{"formula": "Ti3FeCo2", "sg": "P-3m1, trigonal", "xc": "r²SCAN", "orbital-resolved DOS at EF for Ti 3d (eV⁻¹ per Ti atom)": 0.53, "orbital-resolved DOS at EF for Fe 3d (eV⁻¹ per Fe atom)": 0.29, "orbital-resolved DOS at EF for Co 3d (eV⁻¹ per Co atom)": 0.19}
{"formula": "FeHfF6", "sg": "Immm, orthorhombic", "xc": "r2SCAN+U", "occupation n_3d per Fe atom": 6.1, "DOS-weighted average of E − E_VBM over occupied Fe 3d states [eV]": -3.33, "occupation n_5d per Hf atom": 1.4, "DOS-weighted average of E − E_VBM over occupied Hf 5d states [eV]": -6.37, "occupation n_2p per F atom": 5.6, "DOS-weighted average of E − E_VBM over occupied F 2p states [eV]": -5.47}
{"formula": "CaMg2Pd9", "sg": "P4/mmm, tetragonal", "xc": "r²SCAN", "enthalpy of formation [eV atom⁻¹]": -0.5}
{"formula": "La2CoPt", "sg": "Amm2", "xc": "r²SCAN", "occupation n_5d per La atom": 2.3, "barycentre of the filled part of the La 5d band referenced to the Fermi energy [eV]": -2.10, "occupation n_4f per La atom": 0.2, "barycentre of the filled part of the La 4f band referenced to the Fermi energy [eV]": -1.75, "occupation n_3d per Co atom": 7.8, "barycentre of the filled part of the Co 3d band referenced to the Fermi energy [eV]": -1.55}
{"formula": "YFe4Ga8", "sg": "I4/mmm", "xc": "r²SCAN", "average net Bader charge per Y atom [e]": 1.63, "average net Bader charge per Fe atom [e]": -0.12, "average net Bader charge per Ga atom [e]": -0.15}
{"formula": "half-Heusler HfRhAs", "xc": "HSE", "calculated lowest direct bandgap [eV]": 0.99, "calculated band gap in the presence of spin-orbit coupling [eV]": 0.98, "calculated min. direct gap (incl. SOC) [eV]": 0.98}
{"formula": "MnFeTe4", "sg": "P2/m", "xc": "r2SCAN+rVV10", "absolute value of the spin moment μS at the Mn site (SOC included) [μ_B]": 3.66, "absolute value of the spin moment μS at the Fe site (SOC included) [μ_B]": 2.58, "absolute value of the spin moment μS at the Te site (SOC included) [μ_B]": 0.14, "total ms (with SOC) [μB per formula unit]": 5.50}
{"formula": "CaAc2ZrO6", "sg": "P2_1/c, monoclinic", "xc": "r²SCAN", "enthalpy of formation [eV atom⁻¹]": -3.6}
{"formula": "ZrNiIn2", "sg": "Cmcm, orthorhombic", "xc": "r²SCAN", "occupation n_4d per Zr atom": 3.1, "barycentre of the filled part of the Zr 4d band referenced to the Fermi energy [eV]": -2.12, "occupation n_3d per Ni atom": 8.9, "barycentre of the filled part of the Ni 3d band referenced to the Fermi energy [eV]": -2.16, "occupation n_5s per In atom": 1.0, "barycentre of the filled part of the In 5s band referenced to the Fermi energy [eV]": -6.63}
{"formula": "IrPd3As8", "sg": "R-3, rhombohedral", "xc": "r²SCAN", "G-modulus [GPa]": 56.8, "Young's modulus of elasticity [GPa]": 149, "Poisson ratio (ν)": 0.31, "ρ_calc [g/cm3]": 8.49, "bulk modulus of elasticity [GPa]": 132, "universal elastic anisotropy (AU)": 0.62}
{"formula": "Y5Ru", "sg": "P4/mmm, tetragonal", "xc": "r²SCAN", "orbital-resolved DOS at EF for Y 4d (eV⁻¹ per Y atom)": 0.74, "orbital-resolved DOS at EF for Ru 4d (eV⁻¹ per Ru atom)": 0.26}
{"formula": "Ti3PdO", "sg": "I4/mcm, tetragonal", "xc": "r²SCAN", "unscreened Drude ħω_p [eV]": 2.92, "minimum principal-axis bare plasma energy ħω_p,min [eV]": 2.54, "lowest plasmon energy ħω_pl [eV]": 8.68, "plasmonic figure of merit −ε′/ε″ at 633 nm": 0.02, "αs (opaque sample) [%]": 43, "visible transmittance T_vis at a film thickness of 10 nm [%]": 25}
{"formula": "Sc3Bi2As", "sg": "Fddd, orthorhombic", "xc": "r2SCAN+rVV10", "Sc–As nearest-neighbor distance [Å]": 2.77, "Sc–Bi nearest-neighbor distance [Å]": 2.91}
{"formula": "double perovskite Sr2CdTeO6", "xc": "HSE", "calculated bandgap [eV]": 3.5, "lab value": "band gap 3.8 eV (powder, diffuse reflectance)"}
{"formula": "Tb2Mg3Ni2", "sg": "Cmmm", "xc": "r²SCAN", "G-modulus [GPa]": 24.5, "Young's modulus of elasticity [GPa]": 64.0, "Poisson ratio (ν)": 0.31, "ρ_calc [g/cm3]": 5.62, "bulk modulus of elasticity [GPa]": 54.6, "universal elastic anisotropy (AU)": 2.5}
{"formula": "CaPt2Ga5", "sg": "Immm", "xc": "r²SCAN", "volume-normalised absorption cross-section of a small spherical particle in water over 400–700 nm [μm²/μm³]": 15, "volume-normalised absorption cross-section of a small spherical particle in water over 700–1350 nm [μm²/μm³]": 4.2}
{"formula": "Ra2IBrF2", "sg": "P4mm", "xc": "r2SCAN shifted to the HSE06 gap + SOC", "long-wavelength limit of the optical refractive index n∞": 1.83, "ε∞": 3.34, "index of refraction n for 589 nm light": 1.86, "long-wavelength birefringence": 0.012, "birefringence Δn at 589 nm": 0.013, "Abbe number Vd": 37}
{"formula": "Mg2Au4Ga", "sg": "C2/m, monoclinic", "xc": "r²SCAN", "orbital-resolved DOS at EF for Au 5d (eV⁻¹ per Au atom)": 0.068, "orbital-resolved DOS at EF for Ga 4s (eV⁻¹ per Ga atom)": 0.10, "orbital-resolved DOS at EF for Ga 4p (eV⁻¹ per Ga atom)": 0.50}
{"formula": "RbCu2SbBr6", "sg": "R-3, rhombohedral", "xc": "r2SCAN+rVV10", "Cu–Br nearest-neighbor distance [Å]": 2.34, "Sb–Br nearest-neighbor distance [Å]": 2.82, "Rb–Br nearest-neighbor distance [Å]": 3.36}
{"formula": "Zr3Ti3Ge2P", "sg": "P-62m, hexagonal", "xc": "r²SCAN", "volume [A^3/atom]": 18}
{"formula": "LiNiIrF6", "sg": "P4_2nm, tetragonal", "xc": "r2SCAN+U shifted to the HSE06 gap", "long-wavelength limit of the optical refractive index n∞": 1.63, "ε∞": 2.67, "index of refraction n for 589 nm light": 1.65, "long-wavelength birefringence": 0.037, "birefringence Δn at 589 nm": 0.039, "Abbe number Vd": 52}
{"formula": "Tl2PbSnF6", "sg": "P1, triclinic", "xc": "r²SCAN", "average net Bader charge per Tl atom [e]": 0.84, "average net Bader charge per Pb atom [e]": 1.53, "average net Bader charge per Sn atom [e]": 1.59, "average net Bader charge per F atom [e]": -0.80}
{"formula": "Sr4Hf3ZrO12", "sg": "P-1, triclinic", "xc": "r²SCAN", "volume [A^3/atom]": 14}
{"formula": "Rb3CaCe2S6", "sg": "C2/m, monoclinic", "xc": "r2SCAN+rVV10", "net spin moment [μ_B/atom]": 0.0}